DFT results

Task: estimate the MACE-MPA-0 (machine-learned potential) result for Fe3RhN in Pm-3m (+1.6% biaxial strain in the (111) plane).
Answer: energy difference ΔE with respect to the unstrained lattice 5.092 meV atom⁻¹ and average in-plane stress (σ_xx + σ_yy)/2 (tensile > 0) 4.416 GPa

Q: What does PBE+U give for CdHgZnS3 in P3m1 (-3.6% biaxial strain in the (0001) plane, other dimensions held)?
A: The calculated band gap E_g is 0.60 eV.

Task: estimate the WC result for CuGe3Te4 in Cmmm (at 4 gigapascals).
Answer: electronic DOS in a window of about ±0.2 eV centered on the Fermi energy 0.379 states/eV per atom

Q: What does PBEsol give for Ge3Sn in P63mc (remark: doubtful)?
A: The electronic DOS in a window of about ±0.2 eV centered on the Fermi energy is 0.059 states/eV per atom.

Q: What does MACE-MPA-0 (machine-learned potential) give for Hf2CO in R-3m?
A: The volume per atom is 12.2 Å3/atom.

Q: What does MACE-MPA-0 (machine-learned potential) give for ScZnTlC2 in P-4m2 (remark: without LO-TO splitting)?
A: The highest-frequency Γ mode without LO–TO splitting is 430 cm⁻¹.

Task: estimate the Stillinger-Weber (force field) result for Hg5S3Se2 in I-4m2 (with the lattice vectors of Cd5S3Se2).
Answer: elastic stiffness c44 26.38 GPa, Voigt-Reuss-Hill Poisson ratio ν_VRH 0.346, v_L (polycrystal) 3.393 km s⁻¹, polycrystalline shear wave velocity 1.647 km s⁻¹ and elastic-constant Debye temperature T_D 186.1 K

Task: estimate the PBE+D3(BJ) result for W3MoSe6Te2 in Pmm2.
Answer: electron effective mass 0.63 m_0

Task: estimate the GW (G₀W₀@PBE) result for Pb2SSe in R-3m.
Answer: calculated band gap E_g 0.82 eV
Measurements on PbS0.5Se0.5 (alloy, Fm-3m) find a band gap of 0.33 eV (300 K).

Task: estimate the r2SCAN+D3(BJ) result for CdCl2 in R-3m (sheared by +4.5% between the [1-100] and [0001] axes).
Answer: lowest zone-centre optic mode frequency (negative when imaginary) 133.3 cm⁻¹

Q: What does GW (G₀W₀@PBE) give for CuBiO2 in P3m1 (at 4 GPa)?
A: The calculated min. direct gap is 1.550 eV.

Q: What does SCAN give for VWS2Se2 in P3m1?
A: The net magnetization is 0.16 μB/atom.